DFT results

Cs<sub>2</sub>Zn<sub>3</sub>S<sub>4</sub> (Ibam, no. 72) was studied in HSE06, where its theoretical VBM–CBM gap equals 4.09 eV.
Within HSE06, NaCu<sub>5</sub>S<sub>3</sub> (P6<sub>3</sub>22, no. 182) is found to have a theoretical VBM–CBM gap of 0.00 eV. Experimentally, it has an optical gap of 0.49 eV (hydrothermally synthesised, diffuse reflectance).
Within HSE06, AgInTe<sub>2</sub> (P-4m2, no. 115) is found to have a theoretical VBM–CBM gap of 0.70 eV. As measured, AgInTe2 (I-42d) has a band gap of 1.03 eV.
Within HSE06, IrSBr (P-3, no. 147) is found to have a theoretical VBM–CBM gap of 2.13 eV.